First-principles data

1. CaMg2PBi (P3m1), (11-20)-plane biaxial strain: +2.4%: WC calculated minimum vertical band gap 0.339 eV
2. MgZn2O3 (P3m1), (0001)-plane biaxial strain: -0.75%: DFT (LDA) calculated minimum vertical band gap 1.180 eV; vs experiment: MgZn2O3 (alloy, P63mc): band gap 3.99 eV (film, optical transmission)
3. PbZn3Se2Te2 (Cm), (010)-plane biaxial strain: +2.4%: HSE06@PBE calculated minimum vertical band gap 1.814 eV
4. Ca2CdSnF8 (P4mm): DFT (LDA) calculated minimum vertical band gap 3.081 eV
5. MgZnGe2O6 (R3): HSE06@PBE calculated minimum vertical band gap 4.607 eV
6. Cs2Rb2Cl3Br (P4mm): DFT-PBEsol calculated minimum vertical band gap 4.435 eV
7. β-quartz GeO2: DFT-HSE06 calculated minimum vertical band gap 5.319 eV; vs experiment: GeO2 (rutile, P42/mnm): band gap 4.6 eV (single crystal, spectroscopic ellipsometry)
8. GaAl5P6 (Cm), (100) in-plane biaxial strain of +3%, no out-of-plane cell relaxation: PBE0@PBE calculated minimum vertical band gap 3.156 eV
9. α-Si3N4 (P31c): PBE0@PBE calculated minimum vertical band gap 6.870 eV; vs experiment: optical gap 5.6 eV (powder, diffuse reflectance edge)
10. PtSe2, isolated sheet: DFT (LDA) calculated minimum vertical band gap 1.515 eV
11. CaIn2ZrO6 (R32), at the lattice parameters of PbIn2ZrO6: HSE06@PBE calculated minimum vertical band gap 4.059 eV
12. MgZnSi2N4 (Pc), (001)-plane biaxial strain: -1%: DFT-PBE calculated minimum vertical band gap 3.989 eV
13. TaVO5 (Cm): DFT-PBE calculated minimum vertical band gap 1.790 eV
14. Pb4CdS4Se (Cm): HSE06@PBE calculated minimum vertical band gap 1.263 eV
15. ZnGaAlO4 (Imma): HSE06@PBE calculated minimum vertical band gap 5.070 eV
16. BiSc2GaN4 (C2/m): DFT-PBEsol calculated minimum vertical band gap 1.805 eV